Computed values

Q: What does r2SCAN+U give for V₄NaO₈ (Cm)?
A: The maximum atomic magnetic moment μ_max is 1.38 μB, the net magnetization is 0.40 T and the energetic preference for ferromagnetism over the lowest-lying alternative ordering is 4 meV per magnetic atom.

Task: estimate the r2SCAN+U result for Co₄SrO₈ (C2/m).
Answer: maximum atomic magnetic moment μ_max 1.03 μB, net magnetization 0.00 T and energetic preference for ferromagnetism over the lowest-lying alternative ordering -20 meV per magnetic atom

Q: What does r2SCAN+U+rVV10 give for VLiSiO₄ (Cmcm)?
A: The maximum atomic magnetic moment μ_max is 1.51 μB, the net magnetization is 0.00 T and the energetic preference for ferromagnetism over the lowest-lying alternative ordering is -44 meV per magnetic atom.

Q: What does hybrid DFT (HSE06) give for O'3-sodium nickelate?
A: The maximum atomic magnetic moment μ_max is 0.88 μB, the net magnetization is 0.00 T and the energetic preference for ferromagnetism over the lowest-lying alternative ordering is -1 meV per magnetic atom.
In the lab, it shows an ordered moment of 1 μB (monoclinic Jahn-Teller distorted layered structure, powder, for Ni, neutron diffraction).